CuTe [P3m1], (0001) surface / r2SCAN+D4 / surface energy 0.23 J/m2
Ta$_{4}$MnAg$_{5}$Cs$_{10}$Te$_{20}$ [Fddd, #70] / r2SCAN+rVV10 / shear modulus 5 GPa / Young's modulus 13 GPa
Al$_{4}$GeP$_{3}$ [P$\bar{4}$3m, #215] / r2SCAN / net magnetic moment 0.00 μB/atom
Bi$_{2}$Ge$_{2}$S$_{5}$ [P$\bar{3}$m1, #164], (0001)-oriented surface / r2SCAN+rVV10 / surface energy 0.14 J/m2
Al$_{35}$MnON$_{35}$ [P3m1, #156] / r2SCAN / shear modulus 127 GPa / Young's modulus 316 GPa
Y7H2O7F5 [R3] / an estimate of Ce³⁺'s light (r2SCAN+U ΔSCF and a learned potential's force constants) / estimated Stokes shift of Ce³⁺ 0.31 eV / estimated width of each of Ce³⁺'s two emission bands at 300 K 296 meV
Os$_{2}$Ru$_{6}$ThLa$_{3}$ [R$\bar{3}$m, #166] / r2SCAN / density 11.93 g/cm³ / energy above competing phases 35 meV/atom / cohesive energy 6.16 eV/atom / states at Fermi level 0.73 per eV per atom
Ca$_{4}$Sr$_{4}$Ba$_{4}$H$_{5}$F$_{19}$ [P$\bar{4}$2m, #111], (113)-oriented surface / r2SCAN / surface energy 0.35 J/m2
1T-tantalum carbosulfide [P$\bar{3}$m1, #164] / r2SCAN+rVV10 / barrier to sliding 1.64 meV/Å² / barrier to sliding, at the harder gap if there are two 1.64 meV/Å²
ZnHg$_{15}$Ag$_{8}$GdB$_{7}$Se$_{32}$ [P2, #3] / r2SCAN+rVV10 (remark: the magnetic order is undecided) / largest atomic moment 6.98 μB / magnetisation 0.05 T / lead of parallel spins over the best other order 0.0 meV per magnetic atom
PaCu$_{2}$RbS$_{4}$ [Ama2, #40] / r2SCAN / volume 27.1 Å³/atom
NbZrBa$_{2}$O$_{6}$ [P$\bar{6}$m2, #187] / r2SCAN / electronic permittivity by r2SCAN 5.16
SnMgK$_{2}$ [P6$_{3}$/mmc, #194] / r2SCAN / volume 36.4 Å³/atom
SnRhRuLi [F$\bar{4}$3m, #216], (210)-oriented surface / r2SCAN+rVV10 / work function 4.25 eV
Hf$_{22}$UCaO$_{24}$N$_{16}$ [P1, #1] / r2SCANh / density 8.87 g/cm³
AuBiTe [P2$_{1}$3, #198] / r2SCAN / volume 28.2 Å³/atom
Ti$_{3}$Al$_{3}$La$_{5}$O$_{18}$ [P$\bar{1}$, #2] / r2SCAN / formation energy -3.58 eV/atom
MoGeSi [I4mm, #107] / r2SCAN / bulk modulus 196 GPa
praseodymium aluminate [R$\bar{3}$c, #167] / HSE06 (remark: 4f levels left out) / theoretical band gap 5.45 eV
Cu$_{3}$TmBa$_{2}$O$_{6}$ [P4/mmm, #123] / r2SCAN (remark: 4f moments left out) / largest atomic moment 0.49 μB / magnetisation 0.00 T / lead of parallel spins over the best other order -62 meV per magnetic atom
Ti$_{2}$Ge [Pnma, #62], oxygen interstitial / r2SCAN / binding energy of one added O atom 3.93 eV / volume that one added O atom takes up 4.5 Å³ / change of the cell's net moment with one O atom added 2.84 μB
Ni2Pd3Be3 [P4/mmm], (001) surface, no spin / r2SCAN / surface energy 1.71 J/m2
RhIrSb [Pnma], (210) surface / r2SCAN / work function 4.70 eV
V$_{3}$Al$_{2}$LiO$_{8}$ [R$\bar{3}$m, #166] / r2SCAN / formation energy -2.85 eV/atom
Pa$_{4}$Tl$_{11}$LiF$_{32}$ [P1, #1], (101)-oriented surface / r2SCAN / surface energy 0.14 J/m2
Cd$_{7}$HgTe$_{8}$ [F$\bar{4}$3m, #216], (110)-oriented surface / r2SCAN (remark: on the CdTe side of (110), next to Hg and Te) / barrier to splitting gaseous H2 in r2SCAN 1.42 eV / transition-state energy for splitting H2 in r2SCAN 1.42 eV
Ca15ZnO16 [I41/amd] / r2SCAN0 / volume 12.4 Å³/atom
Ru$_{2}$Zr$_{8}$N$_{5}$ [P4/mmm, #123] / r2SCAN / net magnetic moment 0.00 μB/atom
Ti$_{3}$MgO$_{6}$ [R3, #146] / r2SCAN / shear modulus 79 GPa / Young's modulus 209 GPa
In$_{8}$Mg [I4/mmm, #139] / r2SCAN+rVV10 / shear modulus 7 GPa / Young's modulus 20 GPa
NaPO3 [I41/a] / r2SCAN / volume 12.7 Å³/atom; vs experiment: NaPO3 (P21/c): volume = 13.12 Å³/atom (diffraction)
Ni$_{4}$GeO$_{6}$ [P$\bar{3}$m1, #164] / r2SCAN+U / shear modulus 98 GPa / Young's modulus 251 GPa